First-principles data

crystal; space group; case; theory; remark; highest Γ-point phonon frequency [cm-1]; measured
hexagonal WC; P-6m2; +3.6% shear strain between [1-100] and [11-20]; SevenNet-0 (machine-learned potential); without LO-TO splitting; 470; -
O3 Y2; R-3c; +1.5% (0001) biaxial strain; DFT (PBE); without LO-TO splitting; 548; unstrained O3 Y2 (Ia-3): highest zone-centre phonon = 592 cm⁻¹ (powder, Raman)
Hf1 S8 Zr3; Amm2; -; SevenNet-0 (machine-learned potential); without LO-TO splitting; 317; -
rock-salt HfB; Fm-3m; -; DFT (PBEsol); without LO-TO splitting; 473; -
C1 Ge2 Se6; C222; -; MACE-MPA-0 (machine-learned potential); "doubtful: it relaxed to a cell whose proportions differ from the given one's by over 8%; without LO-TO splitting"; 398; -
Ge1 O6 Si1 Zr1; P2; -; DFT (PBEsol); without LO-TO splitting; 1073; -
In4 S1 Se2 Te1; P3m1; -; PBE+D3(BJ); "doubtful; without LO-TO splitting"; 246; -
galena (PbS); Fm-3m; -; r2SCAN meta-GGA; without LO-TO splitting; 63; highest zone-centre phonon = 65.04 cm⁻¹ (300 K, zone-centre TO phonon)
Ba1 Mg2 P2; P-3m1; (0001) plane strained biaxially by +2.25%, remaining dimensions unchanged; DFT (PBEsol); without LO-TO splitting; 297; -
As1 Ga3 Sb2; I-4m2; -; DFT (PBEsol); without LO-TO splitting; 237; -
Cd1 O4 Zn3; P-43m; -; DFT-LDA; without LO-TO splitting; 540; -
Ba2 Cl2 N2 Si1; C2/m; -; SevenNet-0 (machine-learned potential); without LO-TO splitting; 1038; -
Ga1 In1 O4 Zn1; R3m; -2.4% (0001) biaxial strain; SevenNet-l3i5 (machine-learned potential); without LO-TO splitting; 604; -
Ge1 O8 Zr3; Pmmm; -; SevenNet-0 (machine-learned potential); without LO-TO splitting; 798; -
N1 Zr3; R-3c; -0.75% (0001) biaxial strain; PET-OMAD-S (machine-learned potential); without LO-TO splitting; 526; -
La1 Li1 O6 Ti2; I-42m; -; MACE-MPA-0 (machine-learned potential); without LO-TO splitting; 808; -